Calculations on AuGaSnS4 [I-4] with PET-OMAD-S (machine-learned potential) yield an energy of formation of -0.38 eV per atom.
With SevenNet-l3i5+D3(BJ) (machine-learned potential), we obtain for tetragonal ZnPbP$_2$ [I-42d] an energy of formation of 0.08 eV per atom.
Calculations on hexagonal NbAu$_2$ [P6/mmm] with MS-PBEl yield an energy of formation of -0.27 eV per atom.
With DFT-LDA, we obtain for tetragonal NiCuSn$_4$ [P4/mmm] an energy of formation of -0.12 eV per atom.
With OFR2, we obtain for Ru2Ti2CN [Pm] (remark: doubtful: it includes the strain energy of another functional's geometry) an energy of formation of -0.63 eV per atom.
With DFT-LDA, we obtain for rhombohedral Ti$_4$CN$_3$ [R-3m] (remark: doubtful: it includes the strain energy of another functional's geometry) an energy of formation of -1.89 eV per atom.
Calculations on monoclinic Mg$_2$S$_3$O [P2$_1$] with MACE-MPA-0 (machine-learned potential) yield an energy of formation of -1.11 eV per atom.
Calculations on trigonal Sc$_3$HfAl$_8$ [P3m1] with MACE-MPA-0 (machine-learned potential) yield an energy of formation of -0.47 eV per atom.
Calculations on Mg5ZnS2Te4 [Cm] with PET-OMat-S+D3(BJ) (machine-learned potential) yield an energy of formation of -0.91 eV per atom.
With DFT-LDA, we obtain for hexagonal Cu$_3$Ag$_3$Al$_2$ [P-62m] (remark: doubtful: it includes the strain energy of another functional's geometry) an energy of formation of -0.08 eV per atom.
Calculations on rhombohedral Sr$_4$MgTe$_5$ [R-3m] with rev-vdW-DF2 (remark: doubtful: it includes the strain energy of another functional's geometry) yield an energy of formation of -1.58 eV per atom.
Calculations on triclinic AuPSeS [P1] with vdW-DF-cx (remark: doubtful: it includes the strain energy of another functional's geometry) yield an energy of formation of -0.04 eV per atom.
Experiment gives MoTe2 (P21/m) a formation enthalpy of -84 kJ/mol (powder, 298.15 K, quoted from O'Hare and Hope). Calculations on hexagonal MoTe$_2$ [P-6m2] with vdW-DF-cx (remark: doubtful: it includes the strain energy of another functional's geometry) yield an energy of formation of -0.25 eV per atom.
Calculations on orthorhombic Zr$_2$ZnAl [Cmmm] with PET-OMAD-S (machine-learned potential) yield an energy of formation of -0.37 eV per atom.
With PET-OMat-S (machine-learned potential), we obtain for As1 Bi3 K1 Rb3 Sr4 [I4mm, no. 107] an energy of formation of -0.68 eV per atom.
Calculations on tetragonal Ru$_2$AuAl$_3$ [P4/mmm] with hybrid DFT (HSE06) (remark: doubtful: it includes the strain energy of another functional's geometry) yield an energy of formation of -0.81 eV per atom.
Calculations on trigonal ZrSSe [P3m1] with r²SCAN+D3(BJ) yield an energy of formation of -1.72 eV per atom.
Calculations on cubic AlB$_3$N$_4$ [P-43m] with PET-OMAD-S (machine-learned potential) yield an energy of formation of -1.11 eV per atom.
Calculations on tetragonal IrAlCu$_6$ [P4/mmm] with MS-B86bl (remark: doubtful: it includes the strain energy of another functional's geometry) yield an energy of formation of -0.06 eV per atom.
With optB88-vdW, we obtain for CuCd2AlSe4 [I-42m] (remark: doubtful: it includes the strain energy of another functional's geometry) an energy of formation of -0.62 eV per atom.
Calculations on PdCuAsSe [P4/nmm] with DFT-LDA yield an energy of formation of -0.02 eV per atom.
Calculations on SrPdCu2 [R-3m] with MACE-MPA-0 (machine-learned potential) yield an energy of formation of -0.24 eV per atom.
With DFT-LDA, we obtain for cubic perovskite BaNbO$_3$ [Pm-3m] (remark: doubtful: it includes the strain energy of another functional's geometry) an energy of formation of -3.26 eV per atom.
With SevenNet-0 (machine-learned potential), we obtain for tetragonal LaSb$_2$O$_4$I [P4/mmm] an energy of formation of -1.95 eV per atom.